| Compound | Symmetry | Method | Volume [Å³ per atom] | experimental value |
|---|---|---|---|---|
| tetragonal TlInTe2 | I4/mcm | PBE0 | 34 | volume 32.28 Å³/atom (diffraction) |
| LaPd2As2 | I4/mmm | LAK | 21 | - |
| body-centered orthorhombic BeH2 | - | OFR2 | 8 | volume 8.09 Å³/atom (diffraction) |
| zircon-type LuVO4 | I41/amd | r2SCAN | 13 | volume 12.80 Å³/atom (298 K, diffraction) |
| orthorhombic LuFeO3 | Pnma | vdW-DF3-opt2 | 11 | volume 10.94 Å³/atom (diffraction) |
| YAB (YAl3(BO3)4) | R32 | r2SCAN+D4 | 9 | volume 9.03 Å³/atom (diffraction) |
| C54 TiSi2 | Fddd | B3LYP | 14 | volume 14.14 Å³/atom (diffraction) |
| Eu1 Ge1 K1 S4 | P21 | optB86b-vdW | 25 | volume 25.33 Å³/atom (167 K, diffraction) |
| Co1 Sc2 | I4/mcm | revPBE+D3 | 18 | volume 19.04 Å³/atom (diffraction) |
| chalcopyrite CuInS2 | I-42d | HSE06+D3 | 21 | volume 21.22 Å³/atom (diffraction) |
| rhombohedral B4C | R-3m | r2SCAN0 | 7 | - |
| half-Heusler TiNiSn | - | PBE | 18 | volume 17.47 Å³/atom (diffraction) |
| orthorhombic PtSi | Pnma | PBE | 15 | volume 14.79 Å³/atom (diffraction) |
| As3 Sn4 | R-3m | r2SCAN0 | 25 | volume 24.76 Å³/atom (diffraction) |
| P2 Se6 Sn2 | P21/c | r2SCAN | 27 | volume 25.23 Å³/atom (diffraction) |
| Ag2MoI4O14 | C2/c | rev-vdW-DF2 | 14 | volume 14.80 Å³/atom (293 K, diffraction) |
| gamma-AgI | - | HSE06 | 36 | volume 34.31 Å³/atom (diffraction) |
| half-Heusler HfPdSn | F-43m | rev-vdW-DF2 | 21 | volume 20.83 Å³/atom (diffraction) |
| K2B4O7 | P-1 | PBE+D3 | 12 | volume 11.92 Å³/atom (diffraction) |
| CuAl2-type Mn2B | - | RPBE | 9 | volume 9.29 Å³/atom (diffraction) |
| CaCl2-type CaBr2 | Pnnm | PET-OMat (a learned potential that was trained on PBE), at its own relaxed structure and not DFT's | 34 | volume 32.74 Å³/atom (diffraction) |
| Ag5IO6 | R-3c | PBE | 14 | volume 13.63 Å³/atom (diffraction) |
| zinc-blende CuI | - | HSEsol | 27 | volume 29.08 Å³/atom (diffraction) |
| vacancy-ordered double perovskite Cs2TeBr6 | - | BLYP | 45 | volume 35.85 Å³/atom (diffraction) |